Simulation summary

Sn₂GeSe₃ (space group C2/m, monoclinic), ordered C2/m structure / r²SCANh (remark: doubtful: it includes the strain energy of another functional's geometry) / total energy with respect to the Immm-ordered phase: -0.321 meV/atom
Rh₈Mo (space group I4/mmm, tetragonal), (001) biaxial strain, ε = -3% / PET-OMAD-S (machine-learned potential) / average volume per atom: 13.2 Å³/atom
Pt₆CrP (space group P4/mmm, tetragonal) / PBEsol+DMFT / largest long-lived d-shell local moment in the paramagnetic state: 3.891 Bohr magnetons / largest instantaneous d-shell moment m_inst: 4.049 Bohr magnetons
MnSO4 (space group Cmcm), +3% shear strain between [010] and [100] / PBEsol / hole effective mass (harmonic mean over directions): 1.242 m_e / maximum spin magnetic moment on a single atom: 4.520 Bohr magnetons / elastic strain energy: 1.017 meV/atom / shear component of the stress tensor: 0.898 GPa [measured: MnSO4 (Cmcm): ordered moment 4.8 μB (for Mn, at 4.2 K, by neutron diffraction, on a polycrystal)]
In₂CoAu (space group P3m1, trigonal) / PBEsol / ρ_calc: 10.84 g cm⁻³ / average nearest-neighbour interatomic distance: 2.680 Å / a-axis lattice constant: 3.147 Å / unit-cell parameter c: 8.677 Å / average distance from the Co site to its 6 nearest neighbors: 2.612 Å
NbTaZnBa₃O₉ (space group P3m1, trigonal) / r²SCAN (remark: doubtful) / hole effective mass (harmonic mean over directions): 1.223 m_e
PtBa₄P (space group P2/m, monoclinic) / PBEsol / computed energy band gap: 0.00 eV
Co₄VHf₃ (space group P4/mmm, tetragonal), (001) biaxial strain, ε = +2% / PBEsol+DMFT / largest long-lived d-shell local moment in the paramagnetic state: 0.754 Bohr magnetons / largest instantaneous d-shell moment m_inst: 2.042 Bohr magnetons / QP mass enhancement: 1.856
Ca2Zn2S3Se (space group P3m1) / LDA / average volume per atom: 24.4 Å³/atom
NdSCl (space group P4/nmm, tetragonal) / HSE06+SOC / net spin moment: 0.98 μ_B/atom
SnS2 (space group R-3m), at 1 GPa / r²SCAN+D3(BJ) / average volume per atom: 22.2 Å³/atom
MoPd4 (space group I4/m) / vdW-DF2 / density of states N(E) averaged over approximately E_F ± 0.2 eV: 0.946 states/eV per atom
BiIn₃Cu₂ (space group Fmm2, orthorhombic) / r²SCAN / average volume per atom: 20.8 Å³/atom
C₉H₈BrNO (space group P-1, triclinic), at 8 GPa / MACE-MPA-0+D3(BJ) (machine-learned potential) / average volume per atom: 8.3 Å³/atom [measured: C9H8BrNO (P-1) at ambient pressure: volume 10.67 Å³/atom (298 K, diffraction)]
HfIn₂Br₂I₄ (space group C2/m, monoclinic), (100) biaxial strain, ε = -3% / HSE06 / computed energy band gap: 2.66 eV
SbSe2 (space group C2/m) / rev-vdW-DF2 / formation energy per atom: -0.22 eV atom⁻¹
In₃N₂As (space group I-4m2, tetragonal) / PBEsol (remark: without LO-TO splitting) / ω_max(Γ): 476 cm^-1
Ir₄Fe (space group C2/m, monoclinic), (001) biaxial strain, ε = -1% / PBEsol+DMFT / largest long-lived d-shell local moment in the paramagnetic state: 1.170 Bohr magnetons / largest instantaneous d-shell moment m_inst: 2.139 Bohr magnetons / QP mass enhancement: 1.666
Cu₂La₃ (space group I4/mmm, tetragonal) / PBEsol / formation energy per atom: -0.06 eV atom⁻¹
scheelite-type zirconium orthosilicate, (110) biaxial strain, ε = +1.5% / mBJ (remark: doubtful) / electron effective mass m*: 4.85 m_e
Cu₃NiCo (space group Cm, monoclinic) / PET-OMat-S (machine-learned potential) / average volume per atom: 11.4 Å³/atom
RhCoMo₄ (space group F-43m, cubic), fixed Cr₄CoRh cell / r²SCAN / computed energy band gap: 0.00 eV
BiGd₂O₂ (space group I4/mmm, tetragonal), (001) biaxial strain, ε = -1% / HSE12s / average volume per atom: 20.6 Å³/atom
ordered InSe₀.₅S₀.₅ (space group P2₁/m, monoclinic) / r²SCAN+D3(BJ) / average volume per atom: 28.2 Å³/atom
carbon diselenide (CSe₂) (space group P4₂/mnm, tetragonal) / vdW-DF-cx / computed minimum direct energy gap: 2.104 eV
Mn₃B₄ (space group Immm, orthorhombic), at 4 GPa / r²SCAN / average volume per atom: 8.0 Å³/atom [measured: Mn3B4 (Immm) at ambient pressure: volume 8.24 Å³/atom (diffraction)]
Al₃In₂P₃S₃ (space group Pmm2, orthorhombic) / N12-SX / computed minimum direct energy gap: 2.485 eV
C₄H₄S₂ (space group P2₁, monoclinic) / r²SCAN+D3(BJ)-ATM / average volume per atom: 14.2 Å³/atom
PbFeBa₂C₆ (space group P4/mmm, tetragonal) / PBEsol / average volume per atom: 15.8 Å³/atom
CoRu₄V₅ (space group P4/mmm, tetragonal), (001) biaxial strain, ε = -1.5% / PBEsol+DMFT / largest long-lived d-shell local moment in the paramagnetic state: 0.958 Bohr magnetons / largest instantaneous d-shell moment m_inst: 1.928 Bohr magnetons
PtZrS₄ (space group P2/m, monoclinic) / rVV10 / average volume per atom: 21.1 Å³/atom
In₄Fe₃Mn (space group P4/mmm, tetragonal) / LDA (remark: doubtful: it relaxed to a cell whose proportions differ from the given one's by over 8%; without LO-TO splitting) / ω_max(Γ): 236 cm^-1